Computed values

tau-B$_6$Co$_{21}$Ti$_2$ was studied in r2SCAN meta-GGA, where its average volume per atom equals 10 Å3/atom.
hexagonal MoBO3 (space group P63/m) was studied in HSE06 hybrid DFT, where its average volume per atom equals 12 Å3/atom.
Within HSE06 hybrid DFT, GeK$_6$NaO$_8$V (space group No. 2) is found to have an average volume per atom of 18 Å3/atom.
Within HSE06 hybrid DFT, GaNb$_3$S$_6$ (space group No. 8) is found to have an average volume per atom of 19 Å3/atom.
Within DFT (PBEsol), La5Mg (space group P4/mmm) is found to have an average volume per atom of 32 Å3/atom.
HfScTi (space group No. 40) was studied in r2SCAN meta-GGA, where its average volume per atom equals 21 Å3/atom.
Within DFT (PBEsol), half-Heusler FeTeZr is found to have an average volume per atom of 18 Å3/atom.
BiDy$_3$K$_4$Se$_8$ (space group No. 166) was studied in r2SCAN meta-GGA, where its average volume per atom equals 29 Å3/atom.
Within r2SCAN+rVV10, PdPt$_3$Se$_8$Th$_2$ (space group No. 2) is found to have an average volume per atom of 23 Å3/atom.
CrTaO4 (space group P2/m) was studied in r2SCAN+U, where its average volume per atom equals 11 Å3/atom.
Within HSE06 hybrid DFT, BaO$_4$Sr$_2$ (space group No. 139) is found to have an average volume per atom of 17 Å3/atom.
In the lab, B4MoY (Pbam) shows a volume of 10.51 Å³/atom (diffraction). B$_4$MoY (space group No. 55) was studied in r2SCAN meta-GGA, where its average volume per atom equals 11 Å3/atom.
BrOP (space group No. 19) was studied in r2SCAN+rVV10, where its average volume per atom equals 23 Å3/atom.
Ca$_2$S$_9$Sc$_6$ (space group No. 162) was studied in r2SCAN+rVV10, where its average volume per atom equals 20 Å3/atom.
Within r2SCAN+D4, Hf$_2$O$_6$Te (space group No. 14) is found to have an average volume per atom of 13 Å3/atom.
Within r2SCAN meta-GGA, Ag$_3$Cd$_3$Cu$_3$S$_{12}$Sb$_4$ (space group No. 146) is found to have an average volume per atom of 23 Å3/atom.
Bi$_2$SbTe$_4$ (space group No. 166) was studied in r2SCAN+rVV10, where its average volume per atom equals 34 Å3/atom.
BaO$_6$Ru$_3$ (space group No. 63) was studied in r2SCAN meta-GGA, where its average volume per atom equals 14 Å3/atom.
AgCs$_3$GaSb$_3$Zn (space group No. 174) was studied in HSE06+D3, where its average volume per atom equals 35 Å3/atom.
Within r2SCAN meta-GGA, PdBe2 (space group I4/mmm) is found to have an average volume per atom of 10 Å3/atom.
Within r2SCAN meta-GGA, Ga$_2$Nb$_3$O$_{12}$Ta (space group No. 12) is found to have an average volume per atom of 11 Å3/atom.
Li5MgN4 (space group P4/m) was studied in r2SCAN meta-GGA, where its average volume per atom equals 9 Å3/atom.
Within r2SCAN meta-GGA, GaTaZn$_2$ (space group No. 123) is found to have an average volume per atom of 15 Å3/atom.
Within r2SCAN+rVV10, AlNaSn$_5$ (space group No. 1) is found to have an average volume per atom of 32 Å3/atom.
Within HSEsol, Al$_2$Ga$_2$InSb$_5$ (space group No. 5) is found to have an average volume per atom of 29 Å3/atom.
Within r2SCAN meta-GGA, C$_2$N$_2$NbTi$_3$ (space group No. 166) is found to have an average volume per atom of 10 Å3/atom.
Within r2SCAN+D4, GaGeSe (space group No. 166) is found to have an average volume per atom of 24 Å3/atom.
kesterite-type copper magnesium tin selenide was studied in r2SCAN meta-GGA, where its average volume per atom equals 24 Å3/atom.
Ge$_2$HfLu$_4$O$_{12}$ (space group No. 59) was studied in HSE06 hybrid DFT, where its average volume per atom equals 12 Å3/atom.
Al$_2$NZr$_6$ (space group No. 225) was studied in r2SCAN meta-GGA, where its average volume per atom equals 19 Å3/atom.
Within r2SCAN+rVV10, GaO$_6$Sb$_3$ (space group No. 4) is found to have an average volume per atom of 16 Å3/atom.
Within r2SCAN meta-GGA, In$_3$KMg$_3$Na$_2$Pb$_3$Se$_{12}$ (space group No. 74) (spin polarisation off) is found to have an average volume per atom of 25 Å3/atom.